vdW-DF-C09 predicts that HfNb2MoC4 (No. 12) (+1.5% strain applied along the [001] axis) has a V/N of 11 Å3/atom.

PET-OMat-S (machine-learned potential) predicts that Ti4InN2S (No. 187) ((11-20) in-plane biaxial strain of -1.2%) has a V/N of 13 Å3/atom.

r2SCAN gives Na6CdSn2 (C2/m) (at 4 GPa) a V/N of 24 Å3/atom.

rev-vdW-DF2 gives Sb4S3 (R-3m) a V/N of 26 Å3/atom.

PET-OMat-S (machine-learned potential) gives Ni9AlSn2 (No. 139) (I4/mmm atomic arrangement with 67% mixed pairs) a V/N of 12 Å3/atom.

PBEsol gives In2SbAs (No. 115) a V/N of 31 Å3/atom.

HISS predicts that BiOF (No. 166) has a V/N of 15 Å3/atom. Measurements on BiOF (P4/nmm) find a volume of 14.66 Å³/atom (diffraction).

PBEsol gives ZnO (P3m1) (-1.2% uniaxial strain along [11-20]) a V/N of 12 Å3/atom. As measured, unstrained ZnO (P63mc) has a volume of 11.80 Å³/atom (diffraction).